DFT results

We ran G0W0@r²SCAN on strontium peroxide (SrO₂) (Pnma, No. 62) and found that its bandgap calculated with G0W0 is 5.86 eV.

When Ac₂InTe (Fm3̄m, No. 225) is calculated with DFT (r2SCAN), the formation enthalpy is -0.88 eV/atom.

When ZnPbSb₂ (I4̄2d, No. 122) is calculated with r²SCAN+rVV10, the crystallographic density D_x is 6.61 g/cm3, the E_compound − E_competing phases is 68 meV per atom, the cohesive energy (E_coh) is 2.58 eV/atom and the D(E_F) is 0.07 per eV per atom.

When Cu₂NiSiO₅ (C2/m, No. 12) is calculated with r²SCANh, the formation enthalpy is -1.69 eV/atom.

We ran DFT (r2SCAN) on NiIrGe₂ (P2₁/m, No. 11) and found that its average vacancy-set energy is 1.74 eV.

We ran DFT (r2SCAN) on a dilute solid solution of copper in Ta₂OsB₂ (P4/mnc, No. 128) and found that its enthalpy of solution of Cu is 0.81 eV, its E_sol(Cu) at the solubility limit is 0.81 eV, its Cu solute misfit volume ΔV is -2.4 Å^3 and its heat of solution at saturation minus that from the element is 0.00 eV.

We ran r²SCANh on MnAuO2 (C2/m) and found that its calculated bandgap energy is 1.09 eV.

When Niᵢ in CeNBr (P4/nmm, No. 129) is calculated with the study of a defect (r²SCAN, against HSE06's band edges), the mid-gap defect formation energy in the most favourable chemical-potential limit is 0.87 eV and the interstitial formation energy at mid-gap (elemental reference) is 0.87 eV.

We ran r²SCAN+rVV10 on RbPt₂Te₃ (R3̄m, No. 166) and found that its formation enthalpy is -0.65 eV/atom.

We ran DFT (r2SCAN) on Co5Pt7 (Cm) and found that its lowest E_f (antisite pair) is -0.19 eV.

When the (111) surface of NdCoSi2 (Cmcm) (no spin) is calculated with DFT (r2SCAN), the WF is 4.03 eV.

We ran DFT (r2SCAN) on half-Heusler ZrIrSb and found that its rigidity modulus is 77 GPa and its Young modulus is 199 GPa.

When a (210)-oriented Tm₂Cu₂Hg surface (P4/mbm, No. 127) is calculated with DFT (r2SCAN), the surface energy γ is 1.34 J m⁻².

When LiGdS₂ (R3̄m, No. 166) is calculated with hybrid DFT (HSE06), the calculated bandgap energy is 2.47 eV.

When SbSiTe₃ (R3̄, No. 148) is calculated with r²SCAN+D4, the net spin moment is 0.00 μB per atom.

We ran a hybrid's calculation of manganese's light (HSE06 ΔSCF on r²SCAN+U's structure, scaled to measurement) on Sr2Ca2NF5 (Immm) and found that its photon energy of Mn(II) emission is 1.544 eV.